Calculated properties

When Na3Sb (P63/mmc) is measured, the formation enthalpy is -219.5 kJ/mol, or -0.5687 eV/atom (298 K). Calculations on hexagonal Na$_{3}$Sb (P6$_{3}$/mmc) with HSE06, corrected for spin-orbit coupling yield a ΔH$_{f}$ of -0.51 eV per atom.
When LuPO4 (I41/amd) is measured, the formation enthalpy is -1956 kJ/mol (powder, 298.15 K, oxide-melt solution calorimetry). Calculations on xenotime-type LuPO$_{4}$ with GGA-PBE yield a ΔH$_{f}$ of -2.96 eV per atom.
In experiments on AgGaS2 (I-42d), the refractive index is 2.4 (chalcopyrite) and the size of the birefringence is 0.053 (single crystal, negative uniaxial). With RPBE, we obtain for tetragonal AgGaS$_{2}$ (remark: of the electrons alone, at long wavelengths) a RI of 2.63 and a birefringence of 0.0374.
Calculations on Pb$_{3}$(B$_{3}$O$_{7}$)(NO$_{3}$) (Pnma) with revPBE+D3 (remark: D3 may have made this false) yield a ΔH$_{f}$ of -1.56 eV per atom.
With PBE+D3, we obtain for Cr2O3 (R-3c) (remark: the highest polar mode's) a transverse optical phonon frequency at the Γ point of 608 cm⁻¹.
With GGA-PBEsol, we obtain for TiBe12 (I4/mmm) an elastic stiffness constant C$_{33}$ of 299 GPa, an elastic stiffness constant C$_{44}$ of 131 GPa and an elastic stiffness constant C$_{66}$ of 118 GPa.
Calculations on Na$_{2}$CdGe$_{2}$S$_{6}$ (Cc) with rVV10 yield a ΔH$_{f}$ of -0.71 eV per atom.
As measured, LiH (Fm-3m) has a refractive index of 1.9 (prism indices at 436-589 nm extrapolated to infinite wavelength). Calculations on rock-salt LiH (using the r²SCAN-relaxed structure) with GGA-PBEsol (remark: on the structure from r²SCAN, of the electrons alone, at long wavelengths) yield a RI of 2.16 and a birefringence of 0.000.
When NaF (Fm-3m) is measured, the refractive index is 1.327 (298 K). With r²SCAN, we obtain for rock-salt NaF (remark: of the electrons alone, at long wavelengths) a RI of 1.35 and a birefringence of 0.000.
Calculations on corundum-type Mg$_{4}$Nb$_{2}$O$_{9}$ with revPBE+D3 (remark: of the electrons alone, at long wavelengths) yield a RI of 2.01 and a birefringence of 0.0211.
Calculations on Ba2GdInTe5 (Cmc21) with r²SCAN yield a μ$_{spin}$(Gd) of 7.02 μ_B.
As measured, Cu3SbSe4 (I-42m) has a formation enthalpy of -178.6 kJ/mol (298 K, EMF). Calculations on famatinite-type Cu$_{3}$SbSe$_{4}$ with PBE+D3 yield a ΔH$_{f}$ of -0.11 eV per atom.
With GGA-PBEsol, we obtain for rutile CrO2 (P42/mnm) a compressional wave velocity v$_{p}$ of 9.14 km s⁻¹, a transverse acoustic velocity of 4.90 km s⁻¹ and a Debye temperature T$_{D}$ of 760 K.
In experiments on Y3Ga5O12 (Ia-3d), the volume is 11.55 Å³/atom (diffraction). With vdW-DF3-opt2, we obtain for Y$_{3}$Ga$_{5}$O$_{12}$ (Ia-3d) an atomic volume of 11.7 A^3/atom.
Calculations on layered LiVO2 (R-3m) with PBE+D3 yield an atomic volume of 8.4 A^3/atom.
With r2SCAN+U, we obtain for CeWO$_{4}$Cl (Pc) a μ$_{spin}$(Ce) of 0.95 μ_B.
Experiment gives GdPd3 (Pm-3m) a volume of 16.98 Å³/atom (diffraction). With BLYP, we obtain for GdPd3 (Pm-3m) an atomic volume of 19.0 A^3/atom.
With HSE, we obtain for Cs2CO3 (P21/c) a theoretical band gap of 4.74 eV.
Calculations on Zr$_{2}$InC MAX phase with r2SCAN+rVV10 yield an orientation-averaged shear modulus G of 91.0 GPa, an isotropic modulus of elasticity E of 221 GPa, a Poisson coefficient ν in the isotropic approximation of 0.217, an elastic stiffness constant C$_{11}$ of 270 GPa, an elastic stiffness constant C$_{12}$ of 67.8 GPa and an elastic stiffness constant C$_{13}$ of 65.2 GPa.
Experiment gives Li2SO4·H2O (P21) a = 5.448, b = 4.834, c = 8.141 Å (single crystal, 90 K, single-crystal X-ray diffraction, on the paper's own axes). With r²SCAN, we obtain for Li$_{2}$SO$_{4}$·H$_{2}$O (P2$_{1}$) a lattice constant b of 4.821 Å, a c-axis lattice parameter of 8.138 Å and a crystallographic angle β of 106.98 °.
With SCAN, we obtain for cubic Hf$_{3}$N$_{4}$ an elastic stiffness constant C$_{33}$ of 436 GPa, an elastic stiffness constant C$_{44}$ of 119 GPa and an elastic stiffness constant C$_{66}$ of 119 GPa.
In experiments on GdAs (Fm-3m), a = 5.862 Å (298 K). With r²SCAN, we obtain for GdAs (Fm-3m) a lattice parameter a of 5.889 Å.
Measurements on RhSb3 (Im-3) find a bulk modulus of 95 GPa (skutterudite, powder, 298 K, Birch fit below 10 GPa, B0' fixed at 6, high-pressure XRD). Calculations on skutterudite RhSb$_{3}$ with optB88-vdW yield a compression modulus of 88 GPa.
Calculations on TlCr5Se8 (C2/m) with OFR2 yield a μ$_{spin}$(Cr) of 2.69 μ_B.